Rh2USi2 (space group Fmmm), biaxially strained by +0.75% in the (110) plane by SevenNet-l3i5 (machine-learned potential) => average volume per atom 16 A^3/atom [measured: unstrained Rh2USi2 (I4/mmm): volume = 16.10 Å³/atom (diffraction)]
magnesium orthotitanate (Mg2TiO4) (space group Imma), P = 16 GPa by r2SCAN meta-GGA => average volume per atom 10 A^3/atom
Ni7Pt (space group P-6m2), biaxially strained by -2.4% in the (0001) plane by r2SCAN meta-GGA => average volume per atom 11 A^3/atom
ZrScP2 (space group R-3m), -2.4% [0001] uniaxial strain by r2SCAN meta-GGA => average volume per atom 18 A^3/atom
In5Ni (space group Pmma) by r2SCAN meta-GGA => average volume per atom 22 A^3/atom
orthorhombic tridymite (SiO2) (space group C2221), +2.4% biaxial strain in the (010) plane by DFT (PBEsol) => average volume per atom 16 A^3/atom [measured: unstrained SiO2 (C2221): volume = 15.08 Å³/atom (diffraction)]
FeRuMg2O6 (space group R3), R3-ordered, unlike-pair fraction 100% by PET-OMat-S (machine-learned potential) => average volume per atom 11 A^3/atom
germanium carbide (GeC) (space group P3m1) by PET-OMat-S (machine-learned potential) => average volume per atom 12 A^3/atom
Al2Cu3Co3 (space group Amm2), biaxially strained by +0.75% in the (001) plane by MACE-MPA-0 (machine-learned potential) => average volume per atom 12 A^3/atom
Kr (space group Im-3m) by PET-OMat-S+D3(BJ) (machine-learned potential) => average volume per atom 52 A^3/atom
Ti2F3Br3 (space group Amm2) by rev-vdW-DF2 => average volume per atom 23 A^3/atom
calcium carbide (CaC2) (space group I4/mmm) by PBEsol+D3(BJ) => average volume per atom 15 A^3/atom [measured: CaC2 (P-1): volume = 16.32 Å³/atom (diffraction)]